Computed values

Sr3Ga2O6 (space group R-3); r²SCAN0; ΔEf: -2.64 eV per atom
CsK2CoO2 (space group I4/mmm); r²SCAN; ΔEf: -1.23 eV per atom
Mg4VO5 (space group I4/m); r²SCAN+U+rVV10; ΔEf: -2.86 eV per atom
Ni6O7 (space group P-1); r²SCAN; ΔEf: -1.10 eV per atom
Cs2LiScCl6 (space group R-3m); r²SCAN; ΔEf: -2.39 eV per atom
Rb3ZnH5 (space group I4/mcm); r²SCAN; ΔEf: -0.31 eV per atom
Mn2FeAl3 (space group P4/mmm); r²SCAN; ΔEf: -0.28 eV per atom
chalcopyrite NaPN2 (space group I-42d); r²SCAN; ΔEf: -0.80 eV per atom
BaY2F8 (space group I222); r²SCAN; ΔEf: -4.38 eV per atom
Sr2BiOsO6 (space group C2/m); r²SCAN; ΔEf: -2.03 eV per atom
rhombohedral Bi2Te3 (space group R-3m); r²SCAN+rVV10; ΔEf: -0.27 eV per atom; vs measured: formation enthalpy -79.21 kJ/mol, or -0.1642 eV/atom (powder, 298 K, EMF of concentration cells)
TiNiGa (space group P-62m); r²SCAN; ΔEf: -0.58 eV per atom
rutile (TiO2); r²SCAN+U+rVV10; ΔEf: -3.30 eV per atom; vs measured: formation enthalpy -218 kcal/mol (rutile, 298 K)
BiCu7O12 (space group Im-3); r²SCAN+U; ΔEf: -0.63 eV per atom
YVO3 (space group Pnma); r²SCAN; ΔEf: -3.30 eV per atom
Fe2CuGe2 (space group Pmma); r²SCAN; ΔEf: 0.01 eV per atom